Calculated properties

DFT-PBE run on Rb5F4I (space group P4/mmm), 1.5 GPa finished: calculated bandgap energy = 3.37 eV
MACE-MPA-0 (machine-learned potential) run on VAlO3 (vanadium aluminum oxide) (space group R32) (remark: without LO-TO splitting) finished: highest-frequency Γ mode without LO–TO splitting = 705 cm⁻¹
DFT-PBEsol run on hcp Y, 3 GPa finished: V/N = 29.3 Å³ per atom; vs measured: Y (P63/mmc) at ambient pressure: volume 33.01 Å³/atom (diffraction)
LAK run on Hf4ZrC4P (space group R3m) finished: V/N = 13.8 Å³ per atom
DFT-PBE run on Si-II finished: V/N = 15.4 Å³ per atom; vs measured: Si (Fd-3m): volume 20.02 Å³/atom (diffraction)
DFT-PBEsol run on PbSiGe2 (space group Pmm2), +1.6% uniaxial strain along [100] finished: mean density of states in a window of roughly ±0.2 eV centred on E_F = 0.077 states/eV per atom, E_strain = 1.662 meV atom⁻¹, uniaxial stress (tension positive) = 1.282 GPa
DFT-r2SCAN run on In2Al3BN6 (space group Cm) finished: V/N = 11.1 Å³ per atom
DFT (LDA) run on simple cubic Bi finished: V/N = 32.6 Å³ per atom; vs measured: Bi (R-3m): volume 35.07 Å³/atom (78 K, diffraction)
revPBE run on intermetallic YZnIn (space group Imma), +3% strain along the [010] axis, no transverse cell relaxation finished: mean density of states in a window of roughly ±0.2 eV centred on E_F = 0.811 states/eV per atom, E_strain = 6.385 meV atom⁻¹, uniaxial stress (tension positive) = 2.879 GPa
DFT-PBE run on NbSiC2 (space group P3m1) finished: mean density of states in a window of roughly ±0.4 eV centred on E_F = 0.245 states/eV per atom
DFT-PBEsol run on cubic Cs3Sb, +2.4% strain along the [110] axis, no transverse cell relaxation (remark: without LO-TO splitting) finished: highest-frequency Γ mode without LO–TO splitting = 74 cm⁻¹
DFT-PBE run on intermetallic HfMn6Sn6 (space group P6/mmm), (0001) in-plane biaxial strain of -0.75% finished: magnetic moment per atom = 1.00 μ_B/atom